* Li2CaThTe4 (space group P2/m, no. 10): r2SCAN meta-GGA formation energy -1.46 eV/atom
* Cs2PbCl2At2 (space group I4/mmm, no. 139), at p = 6 GPa: DFT-LDA calculated smallest direct gap 1.772 eV
* TlHSe (space group Pm, no. 6): r2SCAN+rVV10 bulk modulus 21 GPa
* ZnGdPtGe2 (space group I-4m2): DFT (PBEsol) density of states within about 0.2 eV of the Fermi level 0.278 states/eV per atom, spin polarisation near the Fermi level -26.14 %, largest spin moment on one atom 6.973 μB
* stannite Cu2ZnGeSe4 (space group I-42m): DFT-LDA density of states within about 0.4 eV of the Fermi level 0.132 states/eV per atom
* FeC2N2S2 (space group C2/m, no. 12): rVV10 (remark: not the ground state) calculated band gap 0.00 eV; vs lab value: band gap = 3.2 eV (powder, diffuse reflectance)
* Cs2Al2N2S (space group C2/m): r2SCAN meta-GGA static dielectric constant 11.4
* VNi5 (space group C2/m, no. 12), under uniaxial strain of +1.5% in the [001] direction: optB86b-vdW density of states within about 0.2 eV of the Fermi level 1.035 states/eV per atom
* AlB3N4 (space group Pm, no. 6), under uniaxial strain of -1% in the [001] direction: GFN1-xTB (tight binding) volume 8.0 Å³/atom
* InGa2AsSb2 (space group P3m1, no. 156), -3% (10-10) biaxial strain: HSE06 hybrid DFT volume 27.9 Å³/atom
* La2AsTe (space group R-3m, no. 166), -0.5% (11-20) biaxial strain: PET-OMat-S (machine-learned potential) (remark: without LO-TO splitting) highest zone-center phonon frequency 169 cm-1
* Sc2CrN3 (space group I4/mmm, no. 139), at the lattice parameters of Sc2TiN3: PBEsol+DMFT calculated band gap 0.54 eV
* ScAuO2 (space group R-3m, no. 166): PET-OMAD-S (machine-learned potential) (remark: without LO-TO splitting) highest zone-center phonon frequency 652 cm-1
* Ag2CdZrS4 (space group I-42m, no. 121), -1% (100) biaxial strain: DFT-LDA calculated smallest direct gap 1.355 eV
* Nb3HfCN3 (space group P4mm, no. 99): MS1 volume 11.0 Å³/atom
* SrMgCu2Ag2 (space group P-3m1, no. 164): HSE06 hybrid DFT formation energy -0.10 eV/atom
* Bi4Te4SeS (space group P2/m, no. 10): r2SCAN+rVV10 hole mass (harmonic mean over directions) 0.189 m_e
* Co3PdMn4 (space group Im-3m, no. 229), at the lattice parameters of Co3NiMn4: r2SCAN+rVV10 net magnetic moment 2.14 μB/atom
* HfTi3C2N2 (space group Pmmm, no. 47): DFT (PBEsol) volume 10.2 Å³/atom
* Ba2Bi2S5 (space group C2/m, no. 12): r2SCAN+D3(BJ)-ATM mean electron effective mass 0.37 m_e
* Y4RuNi (space group I422): HSE03 calculated band gap 0.00 eV
* Cd2BeSeTe2 (space group Imm2, no. 44): DFT (PBEsol) volume 27.8 Å³/atom
* Cs2ScInI4Br2 (space group P-1, no. 2): r2SCAN meta-GGA (remark: doubtful) hole mass (harmonic mean over directions) 0.643 m_e
* YPt3P (space group P4mm, no. 99): AM05 volume 16.9 Å³/atom